First-principles data

According to LDA, rock-salt zinc oxide (remark: without LO-TO splitting) has a maximum zone-center phonon frequency (no LO-TO splitting) of 251 1/cm. In experiments on ZnO (P63mc), the highest zone-centre phonon is 551.7 cm⁻¹ (single crystal, 10 K, inelastic neutron scattering).
According to PET-OMAD-S (machine-learned potential), Al2PN (space group R3m, No. 160) has a bulk elastic modulus of 115 GPa.